1. intermetallic TiTaAl6 [P4/mmm, #123], +1% (001) biaxial strain, out-of-plane dimension fixed: r2SCAN meta-GGA mean density of states in a window of roughly ±0.2 eV centred on EF 0.274 states/eV per atom
2. bcc Fe [Im-3m, #229], +1.2% strain applied along the [001] axis: DFT (PBEsol) ρ_calc 8.548 g/cm^3, mean NN distance 2.416 Å, shortest center-to-vertex distance in the Fe coordination polyhedron 2.416 Å, longest Fe–X distance (X = first-shell neighbor) 2.416 Å, average lateral strain -0.406 %; vs observed: unstrained Fe (Im-3m): density = 7.86 g/cm³ (pure)
3. Sc2MgO4 (scandium magnesium oxide) [R3m, #160]: rigid-ion Morse (force field) V/N 12.5 Å^3/atom
4. ordered Hf0.5Ti0.5Si2 [Amm2, #38], shear strain of +1.2% between the [010] and [100] directions: DFT (PBE) mean NN distance 2.527 Å, shortest center-to-vertex distance in the Ti coordination polyhedron 2.600 Å, longest Ti–X distance (X = first-shell neighbor) 2.803 Å
5. ordered Mg0.5Zn0.5O [P3m1, #156], -2.25% [11-20] uniaxial strain, lateral dimensions fixed: PET-OMAD-S (machine-learned potential) ΔE vs. the undeformed cell 3.698 meV/atom, applied uniaxial stress (σ > 0 for tension) -4.509 GPa
6. CdInAlO4 (cadmium indium aluminum oxide) [R3m, #160], +2% [0001] uniaxial strain, lateral dimensions fixed: DFT (PBE) calculated lowest direct bandgap 0.936 eV
7. ordered HgS0.5Se0.5 [P3m1, #156], biaxial ε∥ = -2.4%, (0001) plane: PBE+D3(BJ) V/N 27.2 Å^3/atom
8. Mn [Fm-3m, #225], at a pressure of 2 GPa: AM05 (remark: doubtful) mean density of states in a window of roughly ±0.2 eV centred on EF 1.426 states/eV per atom, ⟨vF⟩ 4.165 10⁵ m/s
9. Pb3Si5 (lead silicide) [Pmm2, #25]: PET-OMat-S (machine-learned potential) polycrystalline shear modulus in the Voigt-Reuss-Hill approximation 10.86 GPa, VRH Young's modulus 30.35 GPa, Hill-averaged Poisson ratio 0.397, polycrystalline longitudinal elastic wave velocity vl 3.329 km s⁻¹, polycrystalline transverse sound velocity 1.375 km s⁻¹, Debye temperature from elastic wave velocities 153.4 K
10. BaMg2P2 (barium magnesium phosphide) [P-3m1, #164]: GW (G0W0 from PBEsol) calculated band gap Eg 1.88 eV
11. intermetallic AuAl [R-3m, #166]: r2SCAN meta-GGA stiffness matrix element C13 119.2 GPa, stiffness matrix element C33 240.5 GPa, stiffness matrix element C44 53.64 GPa, Hill-averaged Poisson ratio 0.419
12. ordered In0.25Ga0.25Al0.5P [P-42m, #111]: DFT (PBE) lowest q = 0 optical phonon frequency ν_opt (minus sign if imaginary) 80.47 cm^-1, mean high-frequency relative permittivity 9.416
13. hcp Tc [P63/mmc, #194]: DFT (PBE) mean density of states in a window of roughly ±0.2 eV centred on EF 1.055 states/eV per atom, ⟨vF⟩ 5.121 10⁵ m/s
14. orthorhombic Ni4B3, biaxial ε∥ = -0.8%, (010) plane: DFT (PBEsol) lattice parameter along the a axis 11.72 Å, b-axis lattice constant 3.008 Å, c-axis length 6.440 Å, ρ_calc 7.821 g/cm^3, mean NN distance 1.978 Å, shortest center-to-vertex distance in the B coordination polyhedron 1.790 Å; vs observed: Ni4B3 (Pnma): a = 11.954, b = 2.982, c = 6.568 Å (diffraction, on the paper's own axes); unstrained Ni4B3 (o-Ni4B3, orthorhombic, Pnma): density = 7.55 g/cm³
15. CaZn2Te3 (calcium zinc telluride) [P3m1, #156], at a pressure of 2 GPa: DFT (PBEsol) calculated band gap Eg 1.10 eV
16. Al3BN4 [P-43m, #215]: GW (G0W0 from PBE) calculated lowest direct bandgap 4.636 eV